DFT results

Crystal	Symmetry	Case	Method	Cell volume per atom [Å³/atom]	experimental value
orthorhombic Hf2ZrGeO8	C222, orthorhombic	-	MACE-MPA-0 (machine-learned potential)	13.5	-
fcc molybdenum	-	-	MACE-MPA-0 (machine-learned potential)	16.3	Mo (Im-3m): volume 15.57 Å³/atom (diffraction)
monoclinic ordered CdSe0.375Te0.625	Pm, monoclinic	Pm order with 50% unlike pairs	r2SCAN	32.8	-
cubic LiRhIn2 intermetallic	Fm-3m, cubic	-	PBE	17.4	-
orthorhombic ordered Sn0.375Ge0.625	Pmm2, orthorhombic	-	r2SCAN	27.3	-
Cs4TiGeCl12	R-3m	at 8 GPa	r2SCAN+D3(BJ)	23.0	-
trigonal Ga2AlN3 (gallium aluminum nitride)	P3m1, trigonal	-1% biaxial strain in the (11-20) plane	PET-OMAD-S (machine-learned potential)	10.9	-
orthorhombic In2Al2N3P	Pmm2, orthorhombic	-	rev-vdW-DF2	15.2	-
trigonal ordered Sn0.875Si0.125	P3m1, trigonal	+1.5% biaxial strain in the (0001) plane	PBEsol	33.6	-
rhombohedral Hg2AsF	R3m, rhombohedral	-	PET-MAD-S 1.6 (machine-learned potential)	25.0	-
rhombohedral YAgOSe	R3m, rhombohedral	at 16 GPa	PBE	16.3	-
monoclinic InGa2AlO6 (indium gallium aluminum oxide)	Cm, monoclinic	-0.8% biaxial strain in the (001) plane	PBE	11.4	-